{"compound": "Pb5S4Se", "space_group": "R-3m, #166", "method": "r²SCAN+rVV10", "enthalpy of formation [eV atom⁻¹]": -0.7}
{"compound": "CsBaBr3", "space_group": "Pnma, #62", "system": "at the lattice parameters of CsPbBr3", "method": "HSE06 hybrid DFT", "mean nearest-neighbour distance [Å]": 3.229, "Ba-site bond length averaged over the 6 nearest neighbours [Å]": 3.178}
{"compound": "PdCuSc2", "space_group": "Fm-3m, #225", "method": "AM05", "V/N [Å^3/atom]": 17}
{"compound": "Rb4HI2Cl", "space_group": "Cmmm", "method": "GGA-PBEsol", "ε_∞ (isotropic average)": 2.675, "polarization-averaged long-wavelength refractive index": 1.636}
{"compound": "W4AlB", "space_group": "I422, #97", "method": "r2SCAN meta-GGA", "V/N [Å^3/atom]": 14}
{"compound": "AlB2-type YSi2", "method": "GGA-PBEsol", "V/N [Å^3/atom]": 19, "observed": "volume 17.53 Å³/atom (diffraction)"}
{"compound": "RhO2", "space_group": "R-3m", "method": "r²SCAN+D3(BJ)", "DOS near E_F (about ±0.4 eV) [states/eV per atom]": 0.785, "largest normal-mode wavenumber at the simulation cell's Brillouin-zone center [1/cm]": 544.6}
{"compound": "HgAs2", "space_group": "Fmmm", "method": "GGA-PBEsol", "remark": "doubtful", "V/N [Å^3/atom]": 22}
{"compound": "CsKLi2ZrSe4", "space_group": "P2, #3", "system": "uniaxial [100] strain of -2%", "method": "DD-PBE0", "computed electronic band gap [eV]": 4.1}
{"compound": "Sr2STe", "space_group": "R-3m, #166", "method": "r2SCAN meta-GGA", "remark": "without LO-TO splitting", "maximum zone-center phonon frequency (no LO-TO splitting) [1/cm]": 191}
{"compound": "CsRbK2O4", "space_group": "C2, #5", "method": "r2SCAN meta-GGA", "remark": "doubtful", "harmonic average of the effective mass of holes over crystal directions [m_e]": 6.621}
{"compound": "CsKTiF6", "space_group": "P312, #149", "method": "r2SCAN meta-GGA", "remark": "doubtful", "harmonic average of the effective mass of holes over crystal directions [m_e]": 3.854}